First-principles data

PET-OMAD-S+D3(BJ) (machine-learned potential) predicts that In2Al2As2SbP [Pm] (-2% biaxial strain in the (100) plane) has a cell volume per atom of 24.9 Å3/atom. PBE+D3(BJ) predicts that Sn2Ti2S7Se [P3m1] has a cell volume per atom of 20.2 Å3/atom. optB88-vdW gives Cd3ZnS4 [Cm] (+1.2% uniaxial strain along [100]) a cell volume per atom of 24.7 Å3/atom. CHGNet 0.3.0 (machine-learned potential) gives Be4CuAl [F-43m] (-4.5% biaxial strain in the (110) plane) a cell volume per atom of 9.2 Å3/atom. PBEsol gives GeHf2O6 [C222] (at 0.5 GPa) a cell volume per atom of 21.5 Å3/atom. WC gives CdZnSnO4 [Imma] a cell volume per atom of 13.0 Å3/atom. PBE gives TiSiC2 [P-4m2] a cell volume per atom of 11.9 Å3/atom. PBE predicts that Hf3Nb3Al2C4 [P-3m1] (+1.5% uniaxial strain along [0001]) has a cell volume per atom of 14.6 Å3/atom. MACE-MPA-0 (machine-learned potential) gives Ce2Li3Ag [R-3m] a cell volume per atom of 22.3 Å3/atom. PET-OMat-S (machine-learned potential) gives RuCo4Si10 [C2/m] (+0.75% uniaxial strain along [010]) a cell volume per atom of 13.2 Å3/atom. PET-MAD-S 1.6 (machine-learned potential) gives Nb5C2N3 [R-3m] (-0.5% biaxial strain in the (10-10) plane) a cell volume per atom of 11.1 Å3/atom. PBEsol predicts that YScAlN3 [Imm2] (+1.2% biaxial strain in the (001) plane) has a cell volume per atom of 11.7 Å3/atom. PBEsol predicts that CdMg4STe4 [Imm2] has a cell volume per atom of 31.8 Å3/atom. PBEsol predicts that NiAs-type MoN [P63/mmc] (+1% biaxial strain in the (0001) plane) has a cell volume per atom of 9.9 Å3/atom. Experimentally, unstrained MoN (P63mc) has a volume of 10.01 Å³/atom (diffraction). PET-OMAD-S (machine-learned potential) gives Li2VBiO6 [R3] (+2% biaxial strain in the (0001) plane) a cell volume per atom of 11.3 Å3/atom. PET-OMat-S (machine-learned potential) predicts that ZnS [P3m1] (+2.4% biaxial strain in the (0001) plane) has a cell volume per atom of 20.9 Å3/atom. Experiment gives unstrained ZnS (P63mc) a volume of 19.81 Å³/atom (diffraction).